Formula & Space group & Theory & Volume per atom [Å³/atom] & observed \\
\hline
spinel AlV2O4 & Fd-3m & r2SCAN & 10.0 & volume 9.82 Å³/atom (diffraction) \\
Sr3CuFe2O8 & P4/mmm & r2SCAN & 12.3 & - \\
LaCuP2 & I4/mmm & r2SCAN & 18.9 & - \\
CsCuMgF6 & Imma & PBE & 15.6 & - \\
SbBO3 & P212121 & r²SCAN+rVV10 & 12.9 & - \\
CaEuAs & R3m & r2SCAN & 36.0 & - \\
Ba4O3I2 & Ibam & r2SCAN & 30.1 & - \\
LuCo4Au & F-43m & r2SCAN & 13.8 & - \\
TbRh2Ge2 & I4/mmm & r2SCAN & 17.4 & volume 17.43 Å³/atom (diffraction) \\
Li5CuTl2Pb & Cmmm & r2SCAN & 19.0 & - \\
ZrWSi & P4/nmm & PBE & 17.3 & - \\
TaBe & Pm-3m & PBE & 13.4 & - \\
K3NiO3 & C2/m & r2SCAN & 17.3 & - \\
CuGaGeTe4 & I-4 & r²SCAN+rVV10 & 28.9 & - \\
Ca2YNi & Cmcm & r2SCAN & 31.1 & - \\
ScIrSn & P-62m & r2SCAN & 18.8 & - \\
SiCH5Cl & Cmc21 & r²SCAN+D4 & 14.2 & - \\
CaH(NH2) & P212121 & r2SCAN & 11.0 & - \\
sodium iodate & R3c & r²SCAN+rVV10 & 15.2 & NaIO3 (Pna21): volume 14.94 Å³/atom (diffraction) \\
VRh & P4/mmm & r2SCAN & 13.4 & volume 13.58 Å³/atom (diffraction) \\
D022 TaPd3 & - & r2SCAN & 15.2 & volume 15.01 Å³/atom (diffraction) \\
NaCo2Se2 & P-3m1 & r2SCAN & 19.4 & - \\
FePd3 & P63/mmc & r2SCAN & 14.4 & - \\
A-site-ordered perovskite LaCu3Fe4O12 & - & PBE+U & 10.6 & volume 10.25 Å³/atom (300 K, diffraction) \\